DFT results

compound	symmetry	system	theory	remark	result	lab value
SnP	P-3m1	-	LDA	-	density of states within about 0.2 eV of the Fermi energy 0.181 states/eV per atom; mean Fermi velocity ⟨v_F⟩ 4.663 10⁵ m/s	-
PtZrHfS₆	-	2D slab	r²SCAN+rVV10	-	electron affinity 5.02 eV	-
Bi₂NiPdY₂	R3m, No. 160	Au substitutional on Ni, 1 out of 4	PBE	doubtful: it includes the strain energy of another functional's geometry	substitution energy 0.01 eV	-
TiZrPb₂O₆	Amm2, No. 38	-	PBE	-	ΔH_f -2.38 eV/atom	-
orthorhombic PtSi	Pnma	(010) surface, 7.3 Å film	PW91	doubtful: it includes the strain energy of another functional's geometry	E_surf 1.48 J/m²	-
TiSi	Cmmm, No. 65	Ta substitutional on Ti, 1 out of 16	r2SCAN	-	density of states within about 0.4 eV of the Fermi energy 0.546 states/eV per atom	-
Y2PCl3	P4/mmm	Si substituting for P, 1 in 4	MACE-MPA-0 (machine-learned potential)	-	substitution energy 2.09 eV	-
MgCuAl2	Cmcm	(001) surface, 3.5 Å film	PET-OMat-S (machine-learned potential)	-	E_surf 1.44 J/m²	-
ZnCdMg₂O₄	P4/mmm, No. 123	-	PBEsol	doubtful: the gap is so narrow that the bands may be inverted	effective mass of electrons 0.20 mₑ	-
PdNi (11-20)	R-3m, No. 166	3.9 Å thick film	PBE	-	E_surf 1.90 J/m²	-
Ag₂Au (10-11)	P-3m1, No. 164	4.8 Å thick film	PBE	-	density of states within about 0.2 eV of the Fermi energy 0.313 states/eV per atom	-
Fe	Fm-3m	(111) surface, 11.8 Å film	EAM (force field)	-	E_surf 1.25 J/m²	Fe (Im-3m): mean surface energy = 2.1 J/m² (generally measured just below the melting point)
TaP	P-6m2, No. 187	Te substitutional on P, -1.2% equibiaxial strain parallel to (0001), Te doping level 12.5%	PBE	-	lattice parameter along the a axis 3.281 angstrom; lattice parameter c 3.448 angstrom; average distance from the impurity site to the 6 nearest atoms 2.673 angstrom; change in average atomic volume 2.332 %	-
TaSiAs (100)	P4/nmm, No. 129	3.5 Å thick film	PBE	doubtful: it includes the strain energy of another functional's geometry	E_surf 1.52 J/m²	-
AlGaN₂	Cm, No. 8	neutral Al on the Ga site (site 1 of 3), 48 atoms per supercell	PBE	-	average outward displacement of the defect's nearest neighbors -0.054 angstrom; largest atomic shift in the host crystal 0.060 angstrom	-
Cd₃Sc (0001)	P6₃/mmc, No. 194	7.2 Å thick film	r2SCAN	-	average distance from each atom to its closest neighbor 3.057 angstrom; film thickness t from the outermost nuclear positions 5.035 angstrom; minimum distance between any two atoms 3.024 angstrom	-
1T-RhTe₂ (10-10)	-	10.2 Å thick film	PBEsol	doubtful	density of states within about 0.2 eV of the Fermi energy 0.474 states/eV per atom	-
In₂Sn₂Au	C222, No. 21	As substitutional on In (site 2 of 2), doped with 8.33% arsenic	PBEsol	-	density of states within about 0.4 eV of the Fermi energy 0.411 states/eV per atom	-
tetradymite-type Sb₂SeTe₂	-	2D slab, N = 2 layers	HSE06	-	electron affinity 4.27 eV	-
IrSi	P213	(001) surface, 7.1 Å film	LDA	-	vacuum work function 4.92 eV	IrSi (Pnma): work function = 5.08 eV (photoemission in UHV)
Mo₃WC₄	Pmm2, No. 25	neutral Mo vacancy (site 2 of 2), 32 atoms per supercell	PBE	-	density of states within about 0.4 eV of the Fermi energy 0.326 states/eV per atom	-
InGaO3	-	(100) film, about 13 Å thick (on the ordered crystal's own axes), with Al for the outermost In	r2SCAN	-	electron affinity 4.21 eV	-
GeSe	-	neutral Ge vacancy in a sheet, 36-atom cell, Se-rich growth conditions	PBE	-	defect formation enthalpy ΔH_f 0.83 eV	-
3R-MoSe₂	R3m, No. 160	2D slab, 1-layer-thick film	HSEsol	-	ionization energy 5.81 eV	-